Calculations on tetragonal TiRuIrAl intermetallic in P4mm (+2.4% (110) biaxial strain) with PBE yield a volume of 14.7 Å³ per atom.

Calculations on PbVO2S in P4/mmm (at 9 GPa) with PBE yield a volume of 14.0 Å³ per atom.

With BLYP+D3, we obtain for Cd2ZnTe3 in Cm (+1% uniaxial strain along [001], other dimensions held) an electron effective mass of 0.05 electron masses.

Calculations on rhombohedral lithium iron copper oxide (LiFe2CuO6) in R32 with MACE-MPA-0 (machine-learned potential) (remark: not the ground state) yield a lowest optical phonon at the zone centre (negative if imaginary) of -224.0 cm⁻¹.

With MACE-MPA-0 (machine-learned potential), we obtain for tetragonal sodium silver selenide (NaAgSe) in P4/nmm (+1.5% (001) biaxial strain) (remark: without LO-TO splitting) a highest zone-center phonon of 163 cm⁻¹.

Calculations on hexagonal WMoSe2Te2 in P-6m2 (+2.4% (0001) biaxial strain) with PBE+D3(BJ) yield an energy relative to the unstrained cell of 14.06 meV/atom and a mean in-plane stress, positive in tension of 4.282 GPa.

Calculations on orthorhombic SiGe7 in Pmm2 with GFN1-xTB (tight binding) (remark: doubtful: the gap is so narrow that the bands may be crossed or inverted) yield a calculated band gap of 0.04 eV.

Calculations on trigonal aluminum copper gallium oxide (AlCu2GaO4) in P-3m1 with GW (G₀W₀@PBE) yield a calculated smallest direct gap of 2.997 eV.

With MACE-MPA-0 (machine-learned potential), we obtain for AlN in P63/mmc (started as P63/mmc) a formation energy of -0.78 eV per atom. In experiments on AlN (wurtzite, P63mc), the formation enthalpy is -318.4 kJ/mol (300 K).

With PBE+D3(BJ), we obtain for TaW2MoS8 in P3m1 (remark: doubtful) a density of states within about 0.4 eV of the Fermi level of 0.173 states/eV per atom.

Calculations on tetragonal strontium lead tin oxide (Sr6PbSnO2) in P4/mmm with MACE-MPA-0+D3(BJ) (machine-learned potential) yield a shear modulus (Hill average) of 38.61 GPa, a Young's modulus (Hill average) of 91.61 GPa, an elastic constant C11 of 93.02 GPa, an elastic constant C12 of 26.43 GPa, an elastic constant C13 of 26.56 GPa and an elastic constant C33 of 93.04 GPa.

Calculations on WMoSe4 in P-3m1 (-1.5% uniaxial strain along [11-20]) with PBE+D3(BJ) yield a calculated band gap of 0.76 eV. Measurements on Mo0.5W0.5Se2 (monolayer, P63/mmc) find an optical gap of 1.57 eV (monolayer, 300 K, photoluminescence).